Computed values

| Compound | Symmetry | System | experiment | Method | Remark | Result |
|---|---|---|---|---|---|---|
| MnFe6Pt | No. 65 | - | - | PET-OMat-S (machine-learned potential) | without LO-TO splitting | highest zone-center phonon 287 cm-1 |
| Ga5Al3N8 | No. 156 | - | - | WC | doubtful: it includes the strain energy of another functional's geometry | formation energy -0.92 eV/atom |
| Ge2BiSbTe5 | No. 8 | +1.6% biaxial strain in the (001) plane | - | PET-MAD-S 1.6 (machine-learned potential) | - | energy relative to the unstrained cell 3.645 meV/atom; mean in-plane stress, positive in tension 1.099 GPa |
| La2MgIn9 | No. 164 | +1.5% biaxial strain in the (0001) plane | - | r2SCAN | - | strain normal to the (0001) plane -0.904 % |
| Ni6Ge2P | No. 189 | - | - | PET-MAD-S 1.6 (machine-learned potential) | - | volume 11.5 Å³/atom |
| LiBiSn2O6 | No. 146 | - | - | SevenNet-0 (machine-learned potential) | - | formation energy -1.59 eV/atom |
| Si2GeC | P63mc | +3% biaxial strain in the (0001) plane | - | LDA | - | volume 15.4 Å³/atom |
| Mo2SSe2Te | No. 11 | +2.4% biaxial strain in the (001) plane, other dimensions held | - | LAK | - | electron effective mass 0.71 m_e |
| TaNbN2 | P-6 | - | - | PET-MAD-S 1.6 (machine-learned potential) | - | formation energy -1.31 eV/atom |
| Sb2Ge3O9 | - | free-standing 2D crystal, +1.5% uniaxial strain in its plane, at right angles to a shortest lattice vector | - | PBE0@PBE | - | ionization potential 7.76 eV |
| Ga2AlSb3 | P3m1 | - | - | HSE06@PBE | - | calculated smallest direct gap 1.064 eV |
| MnCoPdNi | Pmmm | - | - | LDA | - | magnetic moment 1.39 μB/atom |
| L11 NiCu | - | - | - | PBEsol | doubtful | density of states within about 0.2 eV of the Fermi level 0.855 states/eV per atom |
| TaSiC2 | No. 186 | - | - | r2SCAN | - | density of states within about 0.2 eV of the Fermi level 0.342 states/eV per atom |
| B3As2Sb | No. 44 | - | - | PET-MAD-S 1.6 (machine-learned potential) | - | volume 15.1 Å³/atom |
| NaCuH2O2 | C2 | - | - | PBEsol | - | density 3.052 g/cm³; mean distance to the nearest neighbour 1.348 Å; lattice constant a 6.826 Å; lattice constant c 3.460 Å; β of the conventional cell 106.2 °; mean distance from the Na site to its 12 nearest neighbours 2.592 Å |
| Be4TeS7 | No. 216 | - | - | MACE-MPA-0 (machine-learned potential) | - | longitudinal speed of sound in a polycrystal 5.394 km/s; transverse speed of sound in a polycrystal 2.922 km/s; elastic Debye temperature 356.6 K |
| CoAgCu3 | No. 107 | +1.6% biaxial strain in the (001) plane | - | EAM (force field) | - | energy relative to the unstrained cell 1.435 meV/atom; mean in-plane stress, positive in tension 1.017 GPa |
| WMoTe4 | No. 187 | - | - | HSEsol | - | calculated band gap 1.16 eV |
| zirconium titanate (ZrTiO4) | No. 65 | +1.5% shear strain between [100] and [001] | unstrained ZrTiO4 (alloy, Pbcn): band gap 3.65 eV (diffuse reflectance at room temperature) | r2SCAN | - | calculated smallest direct gap 2.604 eV |
| SnHgSeTe | Pmm2 | +4.5% uniaxial strain along [010], other dimensions held | - | PBE+D3(BJ) | - | density of states within about 0.2 eV of the Fermi level 0.251 states/eV per atom; mean Fermi velocity 6.873 10⁵ m/s; energy relative to the unstrained cell 16.11 meV/atom; uniaxial stress, positive in tension 3.916 GPa |
| YCd4SbO4 | No. 123 | at 2.5 GPa | - | PBE | - | lowest optical phonon at the zone centre (negative if imaginary) 32.21 cm⁻¹ |
| Hf2N2O | No. 36 | - | - | r2SCAN | - | volume 20.1 Å³/atom |
| La2LuAlO6 | R-3 | - | - | PBE | - | calculated smallest direct gap 4.384 eV |
| barium aluminum tantalate (Ba2AlTaO6) | No. 225 | - | - | vdW-DF-C09 | - | volume 12.6 Å³/atom |
| CaCo2Ge2 | No. 139 | on the lattice of CaPd2Ge2 | - | revPBE | - | density of states within about 0.2 eV of the Fermi level 0.643 states/eV per atom; spin polarisation near the Fermi level 7.84 %; largest spin moment on one atom 0.576 μB |
| lithium hexafluoromanganate(IV) (Li2MnF6) | No. 136 | - | - | PBEsol | - | formation energy -2.69 eV/atom |
| PdPtSe2S2 | - | free-standing 2D crystal | - | HSE06@PBE | - | calculated smallest direct gap 2.301 eV |
| MgZn2O3 | No. 156 | at 12 GPa | - | PBEsol | - | change in volume -7.184 % |
| gallium antimonide (GaSb) | - | +1.5% biaxial strain in the (110) plane, other dimensions held | - | PBE | - | lowest optical phonon at the zone centre (negative if imaginary) 201.7 cm⁻¹ |
| WTi4C5 | No. 166 | - | - | PBE | - | volume 10.2 Å³/atom |
| AgTe3 | No. 229 | - | - | MACE-MPA-0 (machine-learned potential) | without LO-TO splitting | highest zone-center phonon 100 cm-1 |